DFT results

compound, space group, case, functional, remark, calculated min. direct gap [eV], experiment
AlGaScN3, "P3m1, trigonal", -, GW (G0W0@PBE), -, 3.324, -
Cs2Se3, "Cmc21, orthorhombic", keeping the Cs2Te3 lattice, DFT (PBEsol), -, 0.879, -
ordered Ge2.5Si0.5N4, "Pm, monoclinic", -, revPBE, -, 2.114, -
PtHfS4, "P2/m, monoclinic", ε_biax = +2% in the (100) plane, GW (G0W0@PBE), "doubtful: the step to a band edge, which was taken from another method's bands, may not hold here", 1.489, -
chalcopyrite LiGaTe2, I-42d, -, DFT (r2SCAN), -, 2.185, "band gap 2.41 eV (chalcopyrite, single crystal, 298 K)"
ordered MgS0.5Se0.5, "P3m1, trigonal", -, DFT (PBE), -, 2.717, -
BiTeCl, P63mc, +1.5% uniaxial strain along [0001], HSEsol, -, 1.817, "BiTeCl (P63mc): band gap 0.77 eV (an absorption edge that doping may raise slightly, at 5 K, by infrared transmission, on thin flakes)"
PtSnZr2Se8, -, 2D sheet, DFT (PBE), -, 0.386, -
Na2Sb2TeSe3, Pm, -2% biaxial strain in the (001) plane, mBJ, -, 1.549, -
SnPbO2, "P4mm, tetragonal", -, GW (G0W0@PBE), -, 2.324, -
ordered Mg0.25Cd0.75S, "Pm, monoclinic", keeping the MgZn3S4 lattice, HSE06@PBE, -, 2.760, -
rock-salt lead monoselenide, "Fm-3m, cubic", -, rev-vdW-DF2, -, 0.341, "smallest direct gap 0.29 eV (rocksalt, 300 K)"
SnO2 (tin(IV) oxide), "P42/nmc, tetragonal", -, HSE06@PBE, -, 2.231, SnO2 (P42/mnm): band gap 3.7 eV (n-type)
GeSi2O6, C222, +3.6% biaxial strain in the (100) plane, DFT (PBEsol), -, 4.147, -
ScLu4LiS8, "F-43m, cubic", keeping the LiLu4AlS8 lattice, LAK, -, 2.644, -
WTe2 (tungsten(IV) telluride), -, 2D sheet, hybrid DFT (HSE06), -, 1.671, -
rhombohedral perovskite mercury titanate, "R-3c, rhombohedral", -, DFT (PBEsol), -, 1.408, -
K4SiCO6, "C2, monoclinic", at p = 8 GPa, HSEsol, -, 4.785, -
ordered W0.5Mo0.5S2, -, 2D sheet, hybrid DFT (HSE06), -, 2.420, -
InScY6N8, "R-3m, rhombohedral", "-3% biaxial strain in (10-10), no Poisson relaxation", DFT (LDA), -, 0.557, -
gamma-aluminum trihydride, -, uniaxially strained by -1% along [100], mBJ, -, 5.348, "unstrained AlH3 (R-3c): optical gap 3.72 eV (powder, UV-vis diffuse reflectance absorption edge)"
NaSb2NbO6, P4mm, -, HSE06@PBE, -, 2.279, -
Al2Zn3S6, "R3, rhombohedral", -, HSE06@PBE, -, 3.719, -
SnGeSSe, "Pmc21, orthorhombic", -, DFT (LDA), -, 0.914, -
Al3Ga3P4As2, "Pmm2, orthorhombic", uniaxially strained by +2% along [010], GW (G0W0@PBE), -, 1.933, -
AlSc2YN4, "P2/m, monoclinic", -, DFT (LDA), -, 0.152, -
hexagonal germanium(IV) oxide, -, ε_biax = +3% in the (0001) plane, HSE06@PBE, -, 5.315, "unstrained GeO2 (hexagonal, quartz type, P3121): band gap 6.6 eV"
Ta3LiO8, "Pmmn, orthorhombic", -, HSEsol, -, 4.513, -
zinc-blende aluminum monophosphide, -, -, GW (G0W0@LDA), -, 3.989, smallest direct gap 3.62 eV (experimental value from Madelung's handbook)
ZnCdMg2O4, "P4/mmm, tetragonal", ε_biax = -3% in the (001) plane, hybrid DFT (HSE06), -, 4.089, -
Cs2TlBiBr6, Fm-3m, -, HSE06@PBE, -, 2.246, -
GaAl3B2N6, P3m1, -, GW (G0W0@PBE), -, 4.921, -